Computed values

According to HISS, Ir2AuZn3 [P2/m] has a V/N of 14 A^3/atom.

According to DFT-r2SCAN, Pt₆In₈Si [R3̄] has a V/N of 20 A^3/atom.

According to BLYP+D3(BJ), AuBO2 [C2/c] (remark: doubtful: it relaxed to a cell whose proportions differ from the given one's by over 8%) has a V/N of 13 A^3/atom.

According to MACE-MPA-0 (machine-learned potential), In₃Cu₂Co₂Sb₃ [P3m1] has a V/N of 20 A^3/atom.

According to BEEF-vdW, Ti₃Sn [Pmmn] has a V/N of 18 A^3/atom.

According to BEEF-vdW, TaMnNi6 [P4/mmm] has a V/N of 12 A^3/atom.

According to DFT-PBEsol, LiCuAlGaSe₄ [I4̄] has a V/N of 22 A^3/atom.

In experiments on HfCl4 (P2/c), the volume is 27.35 Å³/atom (diffraction). At the r2SCAN+D3(BJ) level, HfCl₄ [P2/c] shows a V/N of 27 A^3/atom.

According to DFT-r2SCAN, Sr₂CaZn₉ [C2/m] has a V/N of 20 A^3/atom.

According to DFT-PBEsol, Pd₅Au₂Sb [I4/mmm] has a V/N of 16 A^3/atom.

At the EAM (force field) level, TaNi₂Au [Fmmm] shows a V/N of 14 A^3/atom.

According to MACE-MPA-0 (machine-learned potential), Ir₇Rh₃ [C2/m] has a V/N of 14 A^3/atom.

At the vdW-DF-cx level, BaSrZr₂O₆ [Imm2] shows a V/N of 14 A^3/atom.

According to DFT-r2SCAN, Zr₅Se₄ [I4/m] has a V/N of 22 A^3/atom.

According to DFT-r2SCAN, Pb₈Se₃TeS₄ [Pm] has a V/N of 29 A^3/atom.

According to DFT-HSE06, BeZn₃Se₄ [R3m] has a V/N of 22 A^3/atom.